At the r2SCAN level, neutral Eu_i in filled skutterudite EuRu4P12 (34-atom cell, from the pure elements) (remark: doubtful: it includes the strain energy of another functional's geometry) shows a defect formation energy of 4.76 eV.

According to optB88-vdW, YTiO3 (space group R3c, #161) (remark: doubtful: it includes the strain energy of another functional's geometry) has an E_f of -3.66 eV/atom.

According to PBE, L12 PdNi3 has a calculated VBM–CBM gap of 0.00 eV.

According to MACE-MPA-0 (machine-learned potential), GeC3 (space group P-4m2) (remark: doubtful: the cell and its end members may not have kept one structure) has a ΔH_mix from the Fd-3m end members Ge and C of 708.3 meV atom⁻¹.

At the PET-MAD-S 1.6 (machine-learned potential) level, the (11-20) face of PtTe2 (space group P-3m1, #164) (6.1 Å film) shows a surface formation energy of 0.73 J/m^2.

According to HSE06, a sheet of Zr8S8Te3Se5 has an ionisation energy of 5.53 eV.

At the PBEsol level, the (11-20) surface of Cr2NCl (space group P3m1) (6.3 Å film) (remark: doubtful) shows a surface formation energy of 1.14 J/m^2.

At the PBE level, In2GaAl2PAs4 (space group Cm, #8) shows a density ρ of 4.513 g/cm3, a mean nearest-neighbor separation of 2.489 Å, a length of lattice vector a of 13.76 Å, a unit cell dimension b of 4.142 Å, a unit cell dimension c of 10.14 Å and a cell angle beta (conventional cell) of 119.4 degrees.

According to PBE, the (001) face of cubic ScN (13.4 Å film) has a WF of 3.57 eV.

According to LDA, Pd substituting for Li (site 1 of 2) in Li2NbOsO6 (space group R3) (1 in 8) has a length of lattice vector a of 5.085 Å, a unit cell dimension c of 13.55 Å, a doped-site bond distance d_avg, averaged over the 3 nearest neighbours of 2.104 Å and a change in average atomic volume of 1.438 %.

At the SevenNet-l3i5 (machine-learned potential) level, the (0001) face of Pd2In3 (space group P-3m1, #164) (16.9 Å film) shows a surface formation energy of 0.59 J/m^2.

At the PET-OMAD-S (machine-learned potential) level, Al_Si (site 2 of 2) in Pd2Si (space group P31m, #157) (1 in 9) shows a substitution energy of 0.07 eV.

At the vdW-DF2 level, neutral S_Se (next to 2 Sn and 1 Ta) in TaSnS2Se2 (space group Pm, #6) (24-atom cell) shows a mean density of states in a window of roughly ±0.4 eV centred on E_F of 0.329 states/eV per atom.

According to PBEsol, L10 NiPt has a mean density of states in a window of roughly ±0.4 eV centred on E_F of 1.454 states/eV per atom, a spin polarisation near the Fermi level of -35.41 % and a maximum spin magnetic moment on a single atom of 0.674 μB. When Ni0.5Pt0.5 (alloy, Fm-3m) is measured, the ordered moment is 0.28 μB (for Ni, magnetic diffuse neutron scattering).

According to PBE, La substituting for Ba in Ba2NbTiO6 (space group P4/mmm) (25% La) has a mean density of states in a window of roughly ±0.4 eV centred on E_F of 0.277 states/eV per atom.

According to PW91, the (100) face of TiPtSi2 (space group Pmn21, #31) (8.1 Å film) (remark: doubtful: it includes the strain energy of another functional's geometry) has a surface formation energy of 1.01 J/m^2.

At the PET-OMat-S (machine-learned potential) level, neutral Se_Pb in rocksalt PbSe (space group Fm-3m, #225) (32-atom cell, Pb-rich) shows a defect formation energy of 3.70 eV.

At the LDA level, the (11-20) face of NiAl2 (space group P-3m1, #164) (11.1 Å film) (remark: doubtful) shows a mean density of states in a window of roughly ±0.2 eV centred on E_F of 0.511 states/eV per atom.

According to LDA, the (110) face of InSb (7.0 Å film) (remark: doubtful: it includes the strain energy of another functional's geometry) has a surface formation energy of 0.53 J/m^2.

According to LDA, TlGaPAs (space group R3m, #160) has an E_f of -0.06 eV/atom.

At the LDA level, WTiSe2Te2 (space group P3m1, #156) shows a mean density of states in a window of roughly ±0.4 eV centred on E_F of 0.456 states/eV per atom.

At the PBEsol level, neutral Va_B in MnB2 (space group P6/mmm, #191) (24-atom cell) shows a mean density of states in a window of roughly ±0.4 eV centred on E_F of 0.338 states/eV per atom, a cell spin magnetic moment of 0.001 μB and a maximum spin magnetic moment on a single atom of 1.994 μB.

At the LDA level, Se_Cl (2-fold site) in HfCl4 (space group P-1, #2) (1 in 24) (remark: doubtful: it includes the strain energy of another functional's geometry) shows a substitution energy of 3.09 eV.

According to r2SCAN+D3(BJ), a freestanding sheet of HfZrS4 (space group C2/m, #12) (1 layer) (remark: doubtful) has an effective mass of electrons of 0.52 m_e.